DFT results

* orthorhombic GaLaO3 (Pnma, no. 62): revPBE+D3 elastic modulus C33 291 GPa, elastic modulus C44 91.7 GPa, elastic modulus C66 96.2 GPa
* F4GdLi (I4_1/a, no. 88): r2SCAN meta-GGA elastic modulus C33 163 GPa, elastic modulus C44 38.5 GPa
* cyanospinel C4K2N4Zn: SCAN elastic modulus C33 27.7 GPa, elastic modulus C44 3.5 GPa, elastic modulus C66 3.5 GPa
* hexagonal close-packed Mg: r2SCAN+D4 elastic modulus C33 76.6 GPa, elastic modulus C44 23.0 GPa, elastic modulus C66 20.0 GPa [experiment: C33 = 61.7 GPa (hexagonal, single crystal, 293 K, ultrasonic), C44 = 16.4 GPa (experimental value quoted from the AIP Handbook), C66 = 16.8 GPa (hcp, single crystal, from (c11-c12)/2)]
* pyrite-type As2Pt: optB86b-vdW elastic modulus C33 305 GPa, elastic modulus C44 70.1 GPa, elastic modulus C66 70.1 GPa
* uraninite (O2U): AM05 elastic modulus C33 398 GPa, elastic modulus C44 78.4 GPa, elastic modulus C66 78.4 GPa [experiment: C44 = 64.1 GPa (fluorite, single crystal)]
* Ca3Cr2Si3O12 (Ia-3d): r2SCAN meta-GGA elastic modulus C33 311 GPa, elastic modulus C44 86.1 GPa, elastic modulus C66 86.1 GPa [experiment: C44 = 84 GPa (uvarovite, garnet, single crystal, 298 K)]
* B4Tb (P4/mbm, no. 127): HSE06 hybrid DFT elastic modulus C33 461 GPa, elastic modulus C44 119 GPa, elastic modulus C66 142 GPa
* chalcopyrite GeP2Zn (I-42d, no. 122): rVV10 elastic modulus C33 116 GPa, elastic modulus C44 61.4 GPa, elastic modulus C66 60.4 GPa
* galaxite (Al2MnO4): GGA-PBE elastic modulus C33 253 GPa, elastic modulus C44 92.6 GPa, elastic modulus C66 92.6 GPa [experiment: C44 = 124.9 GPa (single crystal, Brillouin scattering)]
* Re2P (Pnma): revPBE elastic modulus C33 486 GPa, elastic modulus C44 204 GPa, elastic modulus C66 173 GPa
* beta-brass (CuZn): DFT-LDA elastic modulus C33 163 GPa, elastic modulus C44 105 GPa, elastic modulus C66 105 GPa [experiment: C44 = 82.4 GPa (experiment)]
* BaO4S (Pnma, no. 62): r2SCAN+D4 elastic modulus C33 114 GPa, elastic modulus C44 8.0 GPa, elastic modulus C66 27.2 GPa
* stibnite Sb2S3 (Pnma): DFT-LDA elastic modulus C33 68.1 GPa, elastic modulus C44 35.5 GPa, elastic modulus C66 11.5 GPa
* marcasite-type FeSe2: MS2 elastic modulus C33 232 GPa, elastic modulus C44 74.0 GPa, elastic modulus C66 118 GPa
* alpha-O8W2Zr: DFT-LDA elastic modulus C33 157 GPa, elastic modulus C44 22.9 GPa, elastic modulus C66 22.9 GPa [experiment: C44 = 26.2 GPa (alpha, cubic, single crystal, 300 K, pulse-echo ultrasound)]
* diamond cubic Si (Fd-3m): optB86b-vdW elastic modulus C33 154 GPa, elastic modulus C44 75.3 GPa, elastic modulus C66 75.3 GPa [experiment: C33 = 166.1 GPa (single crystal, sample axes, axes 1 and 2 not cube axes, laser ultrasonics group velocity), C44 = 80 GPa (cubic)]
* Li2B4O7 (I41cd): revPBE+D3 elastic modulus C33 46.5 GPa, elastic modulus C44 53.4 GPa, elastic modulus C66 48.0 GPa [experiment: C33 = 55.4 GPa (tetragonal), C44 = 57.8 GPa (single crystal, 298 K), C66 = 46.4 GPa (tetragonal)]
* scheelite GeHfO4: r2SCANh elastic modulus C33 353 GPa, elastic modulus C44 88.3 GPa, elastic modulus C66 119 GPa
* Os (P6_3/mmc, no. 194): r2SCANh elastic modulus C33 934 GPa, elastic modulus C44 293 GPa, elastic modulus C66 288 GPa [experiment: C33 = 819.9 GPa (single crystal, 300 K), C44 = 270 GPa (single crystal), C66 = 268 GPa (single crystal)]
* Ni3Si (Pm-3m): HSE06 hybrid DFT elastic modulus C33 318 GPa, elastic modulus C44 160 GPa, elastic modulus C66 160 GPa
* alpha-Fe2O3 (R-3c): PBE+D3 elastic modulus C33 266 GPa, elastic modulus C44 65.5 GPa, elastic modulus C66 75.2 GPa [experiment: C33 = 299.2 GPa (single crystal, 298 K, ultrasonic), C44 = 85.69 GPa (hematite, single crystal, 298 K), C66 = 93.5 GPa (hematite, single crystal)]
* alpha-CaF2: MS2 elastic modulus C33 166 GPa, elastic modulus C44 34.3 GPa, elastic modulus C66 34.3 GPa [experiment: C44 = 33.7 GPa (cubic, single crystal), C66 = 33.8 GPa (fluorite, single crystal)]
* calcite-type CCoO3: MS2 elastic modulus C33 159 GPa, elastic modulus C44 52.6 GPa, elastic modulus C66 74.4 GPa